Computed values

Calculations on the (100) surface of IrPd2Zn5 [I4/mmm] (7.8 Å film) with BLYP yield a workfunction of 3.81 eV.
Calculations on a (110) film of LaYAgCu (about 8 Å thick, with Au for the outermost Ag) with DFT (PBEsol) yield a workfunction of 3.09 eV.
Calculations on rhombohedral Hf2GaN (11-20) [#166] (9.5 Å thick layer) with r2SCAN meta-GGA yield a workfunction of 3.38 eV.
With HSE06 hybrid DFT, we obtain for tetragonal InSn3 (100) [#139] (9.3 Å thick layer) a workfunction of 3.99 eV.
With WC, we obtain for orthorhombic PbSnS2 (100) [#59] (6.2 Å thick layer) (remark: doubtful) a workfunction of 4.05 eV. When Sn0.5Pb0.5S (alloy, orthorhombic layered (SnS type), Pnma) is measured, the work function is 4.2 eV (film, (100) face, UPS).
Calculations on the (010) face of monoclinic Co2V2O7 (cobalt(II) pyrovanadate) [#12] (8.5 Å thick layer) with DFT (PBEsol) yield a workfunction of 5.83 eV.
Calculations on orthorhombic SnSi3C (010) [#44] (5.6 Å thick layer) with r2SCAN+SOC yield a workfunction of 4.57 eV.
Calculations on orthorhombic YGeBi (001) [#63] (12.4 Å thick layer) with vdW-DF-cx yield a workfunction of 3.61 eV.
With r2SCAN+rVV10, we obtain for a two-dimensional structure of monoclinic ZrReS4 [#12] (3 ML) a workfunction of 5.95 eV.
Calculations on tetragonal PrRh2Si2 (100) [#139] (4.0 Å thick layer) with DFT (PBEsol) yield a workfunction of 4.15 eV.
With r2SCAN meta-GGA, we obtain for tetragonal Ti2Rh4Ni2B (101) [#139] (8.8 Å thick layer) a workfunction of 5.23 eV.
Calculations on the (11-20) surface of Nb4B2SnAs [P-6m2] (8.3 Å film) with r2SCAN meta-GGA yield a workfunction of 3.92 eV.
With HSEsol, we obtain for orthorhombic Au3In2Sb (010) [#63] (7.4 Å thick layer) a workfunction of 4.29 eV.
Calculations on rhombohedral MgSc4PdCu2 (11-20) [#166] (4.7 Å thick layer) with r2SCAN meta-GGA yield a workfunction of 3.57 eV.
Calculations on orthorhombic NbNiSi (001) [#62] (14.0 Å thick layer) with vdW-DF-cx yield a workfunction of 3.93 eV.
With r2SCAN meta-GGA, we obtain for tetragonal CoGaGe (100) [#129] (11.8 Å thick layer) a workfunction of 4.84 eV.
With HSE12, we obtain for tetragonal ordered PbSe0.4Te0.6 (100) [#139] (6.7 Å thick layer) (remark: doubtful) a workfunction of 4.35 eV.
Calculations on monoclinic Ba3LaS4 (110) [#13] (11.1 Å thick layer) with vdW-DF3-opt1 yield a workfunction of 1.87 eV.
Calculations on tetragonal Al8Si (101) [#139] (7.2 Å thick layer) with HSE12 yield a workfunction of 4.25 eV.
Calculations on orthorhombic CrNiP (001) [#62] (6.7 Å thick layer) with optPBE-vdW (remark: not the ground state) yield a workfunction of 4.55 eV.
Calculations on hexagonal Ti6BP2 (10-10) [#189] (16.9 Å thick layer) with BLYP yield a workfunction of 2.93 eV.
Calculations on tetragonal YRh2Zn2 (101) [#127] (11.2 Å thick layer) with DFT-LDA yield a workfunction of 3.14 eV.
With DFT-LDA, we obtain for half-Heusler LiGaSi (110) (4.1 Å thick layer) a workfunction of 3.70 eV.
With AM05, we obtain for a slab model of the (001) surface of Ti5MoMn6 (≈12-Å-thick layer, film plane {110} in the underlying cubic frame, outermost Ti exchanged for Hf) a workfunction of 3.83 eV.